Calculated properties

idealized high-cristobalite GaPO4 | PET-OMAD-S (machine-learned potential) | V/N: 19 A^3/atom [lab value: GaPO4 (P3121): volume = 12.60 Å³/atom (173 K, diffraction)]
Ag4Pb2S2Te3Se [P1, No. 1] | LDA | V/N: 28 A^3/atom